Simulation summary

Calculations on MoFeS4Cl (space group P4/nmm) with rVV10 yield a bulk modulus of 25 GPa.
With rev-vdW-DF2, we obtain for NbAs (space group I41md) a bulk modulus of 161 GPa. In experiments on NbAs (I41md), the bulk modulus is 179.6 GPa (tetragonal, powder, 300 K, high-pressure XRD).
With PBEsol, we obtain for Zn2Ir2VTiMg2 (space group P-4m2) a bulk modulus of 156 GPa.
Calculations on TiNi2Zn (space group P4/mmm) with PBEsol yield a bulk modulus of 170 GPa.
Calculations on WAs (space group P4/nmm) with MACE-MPA-0 (machine-learned potential) yield a bulk modulus of 223 GPa.
Calculations on ordered HgS0.25Se0.5Te0.25 (space group R3m) with Stillinger-Weber (force field) yield a bulk modulus of 51 GPa.
Calculations on VTlF6 (space group R-3) with r²SCAN yield a bulk modulus of 13 GPa.
Calculations on Co2NiCuAl4 (space group Pmm2) with r²SCAN yield a bulk modulus of 176 GPa.
Calculations on CuCoO4 (space group I4_1md) (constrained to the IrCuO4 lattice) with PBEsol yield a bulk modulus of 88 GPa.
With PBEsol, we obtain for TiHf2N (space group Cmmm) (constrained to the Hf2ZrN lattice) a bulk modulus of 106 GPa.
With MACE-MPA-0 (machine-learned potential), we obtain for CdCu4Ti (space group F-43m) (constrained to the ZrCu4Cd lattice) a bulk modulus of 83 GPa.
Calculations on InAlMn2N (space group P4/mmm) with SevenNet-l3i5 (machine-learned potential) yield a bulk modulus of 103 GPa.